DFT results

When wurtzite CdSe (P63mc) (+3% uniaxial strain along [0001]) is calculated with PBEsol+D3(BJ), the atomic volume is 27 Å3/atom. Experiment gives unstrained CdSe (P63mc) a volume of 28.05 Å³/atom (diffraction). We ran MACE-MPA-0 (machine-learned potential) on cubic platinum silicide (F-43m, No. 216) and found that its atomic volume is 20 Å3/atom. Measurements on PtSi (Pnma) find a volume of 14.79 Å³/atom (diffraction). When trigonal Pt3Se4Te2 (P-3m1, No. 164) is calculated with rev-vdW-DF2, the atomic volume is 22 Å3/atom. We ran SevenNet-l3i5+D3(BJ) (machine-learned potential) on trigonal Mg2Zn2S3Se (P3m1, No. 156) (under biaxial strain of +1.6% in the (0001) plane) and found that its atomic volume is 22 Å3/atom. When cubic perovskite lead zirconate is calculated with PBEsol, the atomic volume is 14 Å3/atom. Experimentally, PbZrO3 (Pbam) has a volume of 14.25 Å³/atom (300 K, diffraction). We ran r2SCAN on triclinic Ca4HfN4 (P-1, No. 2) (under biaxial strain of -2% in the (100) plane) and found that its atomic volume is 16 Å3/atom. We ran GFN1-xTB (tight binding) on tetragonal SiGe (I-4m2, No. 119) (+1% [110] uniaxial strain) and found that its atomic volume is 23 Å3/atom. We ran PET-OMat-S (machine-learned potential) on RuSTe (Cm) and found that its atomic volume is 21 Å3/atom. When orthorhombic SnGeO4 (Pmn2_1, No. 31) (under biaxial strain of +2% in the (010) plane) is calculated with rigid-ion Morse (force field), the atomic volume is 11 Å3/atom. We ran vdW-DF on Sb (Pm-3m) (started as R-3m) and found that its atomic volume is 32 Å3/atom. In experiments on it, the volume is 31.55 Å³/atom (diffraction). When monoclinic BaZnOSe (Pm, No. 6) (under biaxial strain of +1.5% in the (001) plane) is calculated with PBE, the atomic volume is 23 Å3/atom. When orthorhombic ZnCdSeTe (Pmm2, No. 25) is calculated with Stillinger-Weber (force field), the atomic volume is 28 Å3/atom. We ran MACE-MPA-0 (machine-learned potential) on Mg2ZnO3 (Pmmm) (at 3 GPa) and found that its atomic volume is 10 Å3/atom. We ran MACE-MPA-0 (machine-learned potential) on GaAlO3 (Cm) (+2% biaxial strain in the (001) plane) and found that its atomic volume is 11 Å3/atom. We ran PET-OMat-S (machine-learned potential) on CdSnMgO3 (Pmm2) (at 12 GPa) and found that its atomic volume is 12 Å3/atom. We ran PET-MAD-S 1.6 (machine-learned potential) on trigonal AlGaN2 (P3m1, No. 156) and found that its atomic volume is 11 Å3/atom.